monoclinic Ga₆P₂As₃Sb (Cm) | DFT (r2SCAN) | shortest P–neighbor distance in the first coordination shell 2.357 Å | longest P bond length in the first coordination shell 2.420 Å
rhombohedral Ge₅SiN₈ (R3̄m), -3% (0001) biaxial strain | PET-OMat-S+D3(BJ) (machine-learned potential) | strain-induced change in total energy 37.38 meV atom⁻¹ | mean in-plane stress (negative in compression) -21.77 GPa
AuCu3-type Pd₃Sc | AM05 | density of states N(E) averaged over approximately EF ± 0.2 eV 0.601 states/eV per atom | average Fermi velocity 3.906 10⁵ m/s
monoclinic Al₈ZrSr (C2/m) | PET-OMat-S (machine-learned potential) | ΔHf -0.1 eV per atom
cubic SZO (Pm3̄m) | PET-OMAD-S+D3(BJ) (machine-learned potential) | V/N 14 Å^3/atom; vs lab value: SrZrO3 (Pnma): volume = 13.79 Å³/atom (diffraction)
cubic PdNi (Pm3̄m) | DFT (PBEsol) | V/N 13 Å^3/atom
Ga7YP8 (P3m1) | DFT (PBEsol) | ρ 4.041 g/cc | mean nearest-neighbour distance 2.379 Å | length of lattice vector a 3.872 Å | lattice parameter c 26.10 Å | mean bond length between the Y site and its 4 nearest neighbours 2.635 Å
tetragonal Ni₈PdFe₂Mn (P4mm), +1.5% strain applied along the [001] axis | DFT (PBEsol) | net magnetic moment μ 1.2 μB per atom